{"compound": "Dy4Te3S4", "space_group": "C2/m", "method": "r2SCAN+rVV10", "V/N [Å³/atom]": 27}
{"compound": "CuSi₆₄", "space_group": "No. 166", "method": "r2SCAN meta-GGA", "V/N [Å³/atom]": 20}
{"compound": "rhodochrosite (manganese carbonate)", "method": "HSE06 hybrid DFT", "V/N [Å³/atom]": 10, "measured": "volume 10.29 Å³/atom (295 K, diffraction)"}
{"compound": "Sc₂GeN", "space_group": "No. 194", "method": "r2SCAN meta-GGA", "V/N [Å³/atom]": 15}
{"compound": "U₂Pt₂Cd", "space_group": "No. 127", "method": "r2SCAN meta-GGA", "V/N [Å³/atom]": 23}
{"compound": "HfZr₄N", "space_group": "No. 15", "method": "r2SCAN meta-GGA", "V/N [Å³/atom]": 20}
{"compound": "La₂NiS", "space_group": "No. 166", "method": "r2SCAN+rVV10", "V/N [Å³/atom]": 25}
{"compound": "ZnIn₂SnP₄", "space_group": "No. 121", "method": "r2SCAN+rVV10", "V/N [Å³/atom]": 24}
{"compound": "AgGe₃S₈F₄₈", "space_group": "No. 12", "method": "r2SCAN+rVV10", "V/N [Å³/atom]": 14}
{"compound": "Co₄Au₅", "space_group": "No. 139", "method": "r2SCAN meta-GGA", "V/N [Å³/atom]": 15}
{"compound": "Ti₄SiN₂", "space_group": "No. 194", "method": "r2SCAN meta-GGA", "V/N [Å³/atom]": 12}
{"compound": "Eu₅Al₉", "space_group": "No. 166", "method": "r2SCAN meta-GGA", "V/N [Å³/atom]": 23}
{"compound": "Cu₂GeTeSe₂", "space_group": "No. 44", "method": "r2SCAN+rVV10", "V/N [Å³/atom]": 23}
{"compound": "gamma′-trinickel aluminide", "space_group": "No. 221", "method": "r2SCAN meta-GGA", "V/N [Å³/atom]": 11}
{"compound": "TlAlSiO₄", "space_group": "No. 14", "method": "r2SCAN+rVV10", "V/N [Å³/atom]": 15, "measured": "volume 15.04 Å³/atom (diffraction)"}
{"compound": "In₄SiSb₂Te", "space_group": "No. 121", "method": "r2SCAN+rVV10", "V/N [Å³/atom]": 33}